compound; symmetry; case; method; remark; result; experiment
vacancy-ordered double perovskite SnRb2Cl6; Fm-3m; -; BLYP; -; bulk modulus B_0 9 GPa; -
GeSn10C3; R3m; -; LDA; doubtful: it includes the strain energy of another functional's geometry; formation energy from the elements 0.59 eV atom⁻¹; -
CuNiNa2As2; P-6m2; -; PBEsol+DMFT; -; "maximum dynamically screened moment of a d shell in the paramagnetic state 0.124 μB; max. d-shell μ_inst 1.055 μB; quasiparticle mass renormalisation 1.257"; -
Sn3S; Pmm2; -; LDA; doubtful: the k-mesh, or the interpolation on it, may be too coarse; "DOS near E_F (about ±0.2 eV) 0.400 states/eV per atom; average band velocity magnitude at E_F 7.236 10⁵ m/s"; -
C22H12S4; P-1; 2 GPa; rVV10; doubtful: the cell isn't fully relaxed; V/N 9.8 Å³ per atom; C22H12S4 (P-1) at ambient pressure: volume = 10.92 Å³/atom (93 K, diffraction)
tetragonal TiBaO3; -; -2.4% uniaxial strain parallel to [110]; GW (G0W0@PBE); -; theoretical band-gap energy 3.40 eV; unstrained TiBaO3 (P4mm): band gap = 3.2 eV
Bi3S4; R-3m; -; LDA; -; formation energy from the elements -0.32 eV atom⁻¹; -
Hg2Pb3SSe4; R3m; -; SCAN+rVV10; -; theoretical band-gap energy 0.17 eV; -
C12H9NOS2; P2_1/c; -; r2SCAN; -; theoretical lowest direct bandgap 2.859 eV; -
FeNi5; C2/m; -; PBEsol; -; V/N 10.5 Å³ per atom; -
SnCl2; P-3m1; -; r2SCAN+rVV10; -; V/N 29.5 Å³ per atom; SnCl2 (Pnma): volume = 26.49 Å³/atom (diffraction)
NbTlF8; Amm2; -; r2SCAN; -; optical transition energy (median) 8.980 eV; -
NbTaPbO6; P-1; P-1 site ordering, fraction of unlike pairs = 67%; PBEsol; doubtful: it relaxed to a cell whose proportions differ from the given one's by over 8%; m_e* 0.98 m₀; -
ordered AlP0.5As0.5; Pmn2_1; -; GFN1-xTB (tight binding); without LO-TO splitting; highest Γ-point phonon frequency 422 cm⁻¹; -
Cu5Au4Co; P3m1; -; SOGGA; -; magnetization M 0.18 μB/atom; -
W5HfTa4; P4/mmm; -; r2SCAN; -; DOS near E_F (about ±0.2 eV) 0.881 states/eV per atom; -